Computed values

chalcopyrite silver indium selenide, (110) biaxial strain, ε = +1%
functional: PBEsol
remark: without LO-TO splitting
highest Γ-point phonon frequency: 200 cm-1
measured: unstrained AgInSe2 (I-42d): highest zone-centre phonon = 219 cm⁻¹ (single crystal, polarised far-infrared reflectivity at room temperature)

In1 S4 Sb1 (P2/m), uniaxial [010] strain of -1.5%
functional: rVV10
remark: without LO-TO splitting
highest Γ-point phonon frequency: 315 cm-1

Ag2 S2 Sr1 (P3̄m1)
functional: r2SCAN
remark: without LO-TO splitting
highest Γ-point phonon frequency: 259 cm-1

Bi₂O₂Se (bismuth oxyselenide) (I4/mmm), +3% [001]/[110] shear strain
functional: PBEsol
remark: without LO-TO splitting
highest Γ-point phonon frequency: 432 cm-1

ordered Ta₀.₅Nb₀.₅P (Pmm2)
functional: r2SCAN
remark: without LO-TO splitting
highest Γ-point phonon frequency: 403 cm-1

Ba3Mg2As4 (C2/m)
functional: r2SCAN
remark: without LO-TO splitting
highest Γ-point phonon frequency: 275 cm-1

cubic cesium cadmium chloride
functional: PBEsol
remark: without LO-TO splitting
highest Γ-point phonon frequency: 236 cm-1

In1 S3 Si1 (P3̄1m)
functional: r2SCAN+D4
remark: without LO-TO splitting
highest Γ-point phonon frequency: 590 cm-1

Cd1 Se1 Sn1 Te1 (P6₃mc), same cell size and shape as SnZnSeTe
functional: r2SCAN+rVV10
remark: without LO-TO splitting
highest Γ-point phonon frequency: 208 cm-1

Pt1 Si2 V2 (Immm), same cell size and shape as V₂NiSi₂
functional: HSE06
remark: without LO-TO splitting
highest Γ-point phonon frequency: 696 cm-1

Mg3ZnO (Pm-3m)
functional: HSE06
remark: without LO-TO splitting
highest Γ-point phonon frequency: 374 cm-1

LaPt2Zn3 (P6/mmm)
functional: PET-MAD-S 1.6 (machine-learned potential)
remark: without LO-TO splitting
highest Γ-point phonon frequency: 227 cm-1